Calculations on MgZnO<sub>2</sub> [P-4m2, tetragonal] (P = 4.5 GPa) with TASK yield a calculated minimum direct energy gap of 3.658 eV. In experiments on MgZnO2 (alloy, P63mc), the band gap is 4.5 eV (film). With PBEsol, we obtain for Al<sub>2</sub>InGa<sub>2</sub>As<sub>5</sub> [Cm, monoclinic] (under biaxial strain of +2.4% in the (010) plane, other dimensions fixed) a calculated minimum direct energy gap of 0.268 eV. With PBEsol, we obtain for Ruddlesden–Popper Sr<sub>3</sub>Ti<sub>2</sub>O<sub>7</sub> a calculated minimum direct energy gap of 2.177 eV. With PBEsol, we obtain for K<sub>3</sub>RbAg<sub>2</sub>Bi<sub>2</sub> [Pm, monoclinic] a calculated minimum direct energy gap of 0.995 eV. Calculations on Rb<sub>2</sub>GeCl<sub>2</sub>Br<sub>4</sub> [C2/m, monoclinic] with PBEsol yield a calculated minimum direct energy gap of 0.817 eV. With SCAN+rVV10, we obtain for CsGeAs [P3m1, trigonal] a calculated minimum direct energy gap of 0.475 eV. Calculations on In<sub>5</sub>AlSb<sub>6</sub> [P3m1, trigonal] with r²SCAN+SOC (remark: doubtful: the gap is so narrow that the bands may be crossed or inverted) yield a calculated minimum direct energy gap of 0.057 eV. With r²SCANh, we obtain for CaIn<sub>2</sub>P<sub>2</sub> [R-3m, rhombohedral] a calculated minimum direct energy gap of 1.363 eV. Calculations on copper(I) tetrabromoaluminate [I-4, tetragonal] (lattice fixed to that of CuAlCl<sub>4</sub>) with PBEsol0 yield a calculated minimum direct energy gap of 4.987 eV. Measurements on unstrained CuAlBr4 (P-42c) find an optical gap of 4.39 eV (powder, diffuse reflectance onset). Calculations on SnGeO<sub>3</sub> [R-3, rhombohedral] with HSE06 yield a calculated minimum direct energy gap of 3.799 eV. With HSE06, we obtain for potassium phosphide [P6<sub>3</sub>/mmc, hexagonal] (under biaxial strain of +3.6% in the (0001) plane, other dimensions fixed) a calculated minimum direct energy gap of 0.708 eV. With DD-RSH-CAM, we obtain for RbK2TlI4 [P2/m] a calculated minimum direct energy gap of 5.513 eV. Calculations on GaIn<sub>4</sub>N<sub>5</sub> [Imm2, orthorhombic] with r²SCAN+D3(BJ)-ATM (remark: doubtful: the gap is so narrow that the bands may be crossed or inverted) yield a calculated minimum direct energy gap of 0.141 eV. As measured, Ga0.2In0.8N (alloy, P63mc) has a band gap of 0.98 eV (film, 10 K, photoluminescence). Calculations on RbYS<sub>2</sub> [R3m, rhombohedral] with HSE06 yield a calculated minimum direct energy gap of 4.145 eV. With HSE06, we obtain for Ag<sub>2</sub>CdSiSe<sub>4</sub> [I-42m, tetragonal] (uniaxially strained by +0.5% along [001]) a calculated minimum direct energy gap of 1.446 eV, an E(ε) − E(0) of 0.066 meV per atom and a uniaxial stress σ (positive in tension) of 0.164 GPa. With HSE06, we obtain for lutetium phosphate [P4/nbm, tetragonal] a calculated minimum direct energy gap of 6.567 eV. Experiment gives LuPO4 (I41/amd) a band gap of 8.3 eV. With LDA, we obtain for palladium diarsenide [C2/c, monoclinic] a calculated minimum direct energy gap of 0.420 eV. Calculations on CdSe [P42/mnm] (on the lattice of CdS) with PBEsol+D3 yield a calculated minimum direct energy gap of 0.842 eV. Measurements on unstrained CdSe (P63mc) find a band gap of 1.7 eV (300 K). With DD-RSH-CAM, we obtain for NaBaLaCl<sub>6</sub> [P3, trigonal] (lattice fixed to that of NaBaLaBr<sub>6</sub>) a calculated minimum direct energy gap of 7.892 eV. Calculations on SiGe [P2<sub>1</sub>, monoclinic] (-3% [100] uniaxial strain, lateral dimensions fixed) with DD-r²SCANH yield a calculated minimum direct energy gap of 1.262 eV. With HSE06, we obtain for orthorhombic magnesium silicon nitride [Pna2<sub>1</sub>, orthorhombic] a calculated minimum direct energy gap of 5.982 eV. In the lab, MgSiN2 (Pna21) shows a smallest direct gap of 6.35 eV (film, optical transmittance). Calculations on Ca<sub>4</sub>LaB<sub>3</sub>O<sub>10</sub> [Cm, monoclinic] (P = 5 GPa) with HSE06 yield a calculated minimum direct energy gap of 6.307 eV. With TPSSh, we obtain for Cu<sub>2</sub>HgSiSeS<sub>2</sub>Te [Cm, monoclinic] (uniaxially strained by -1% along [100]) a calculated minimum direct energy gap of 1.025 eV. Calculations on BeGaAlSe<sub>4</sub> [I-4, tetragonal] with HSE06 yield a calculated minimum direct energy gap of 2.784 eV and a direction-averaged hole mass m<sub>h</sub> (harmonic mean) of 0.437 mₑ.